Computed values

| Compound | Symmetry | Case | Theory | Remark | CBM effective mass [mₑ] | experiment |
|---|---|---|---|---|---|---|
| tetragonal ZrK$_2$Cl$_4$Br$_2$ | I4/m | - | DFT (PBEsol) | doubtful | 1.96 | - |
| orthorhombic AlCd$_2$AgS$_4$ | Ama2 | - | r²SCAN+D3(BJ) | - | 0.20 | - |
| tetragonal K$_2$SBrCl$_5$ | I4mm | - | TPSS | - | 0.56 | - |
| Al2BP2As | I-4m2 | - | DFT (PBEsol) | - | 0.31 | - |
| Ba2Sr2Bi2S | I4/mmm | - | DFT (LDA) | - | 0.18 | - |
| monoclinic BaSe$_2$O$_5$ | C2/c | two-dimensional (2D) nanosheet, thickness of 2 layers | r²SCAN+D3(BJ) | - | 2.64 | - |
| AgCuAl2S4 | I-42m | - | HLE16 | - | 0.34 | - |
| monoclinic In$_2$CaSr$_2$As$_4$ | C2/m | - | HISS | - | 0.27 | - |
| cubic TlHgKTe | F$\bar{4}$3m | - | DFT (PBEsol) | - | 0.29 | - |
| triclinic Bi$_3$Sb$_3$Se$_4$S$_2$Te$_3$ | P1 | - | r²SCAN+D3(BJ) | - | 0.15 | - |
| monoclinic SnGeSe$_2$ | P2$_1$/c | - | DFT (LDA) | - | 0.27 | - |
| monoclinic HgCd$_4$S$_4$Se | Cm | - | r²SCAN+rVV10 | - | 0.11 | - |
| orthorhombic Sn$_3$O$_4$ | Pbam | - | DFT (PBEsol) | - | 0.36 | - |
| triclinic AgBSe$_2$ | P$\bar{1}$ | two-dimensional (2D) nanosheet, thickness of 2 layers | N12-SX | - | 0.45 | - |
| monoclinic BeMgSe$_2$ | Cm | - | DFT (LDA) | doubtful | 0.49 | - |
| cubic ReSrF$_6$ | Fm$\bar{3}$m | - | DFT (r2SCAN) | doubtful | 3.79 | - |
| monoclinic Ag$_3$CuLi$_4$Sr$_4$O$_8$ | Pm | - | DFT (r2SCAN) | - | 0.89 | - |
| Bi2O2Se | C2/c | - | BEEF-vdW | - | 0.34 | Bi2O2Se (body-centred tetragonal, I4/mmm): electron mass 0.14 m_e (single crystal, in the basal plane, 10 K, ARPES) |
| rhombohedral BaSb$_2$Ga$_2$O$_7$ | R32 | - | TASK | - | 1.00 | - |
| monoclinic CdMg$_3$Na$_2$Cs$_2$Sb$_4$ | Cm | - | DFT (PBEsol) | - | 0.18 | - |
| orthorhombic AgScBaS$_2$Se | Cmcm | - | HISS | - | 0.74 | - |
| Cs₂K₂ZnBi₂ | R3̄m | - | DFT (PBEsol) | - | 0.20 | - |
| hexagonal CoSr$_3$C$_3$P$_3$ | P6$_3$/m | - | DFT (r2SCAN) | - | 0.57 | - |
| ZnCd3Ta2N6 | C2/m | - | DFT (r2SCAN) | - | 0.67 | - |
| BaCa3Ge2 | Pmc21 | - | DFT (r2SCAN) | - | 0.24 | - |
| orthorhombic Bi$_2$Te$_3$ | Pnma | - | r²SCAN+D3(BJ) | doubtful | 0.22 | Bi2Te3 (tetradymite, R-3m): electron mass 0.58 m_e (density-of-states) |
| rhombohedral GaAl$_3$Sb$_3$As | R3m | - | DFT (LDA) | - | 0.12 | - |
| monoclinic K$_4$Si$_2$AsP$_3$ | Cm | - | DFT (PBEsol) | - | 0.75 | - |
| trigonal PtSnTiSe$_6$ | P312 | two-dimensional (2D) nanosheet, 1L | r²SCAN+rVV10 | - | 0.69 | - |
| orthorhombic Y$_2$MgBaO$_5$ | Immm | - | DFT (r2SCAN) | - | 0.73 | - |
| monoclinic Mo$_3$S$_3$SeTe$_2$ | Cm | two-dimensional (2D) nanosheet, 1L | vdW-DF3-opt1 | - | 0.68 | - |
| K2HfH6 | P-62m | - | hybrid DFT (HSE06) | - | 1.37 | - |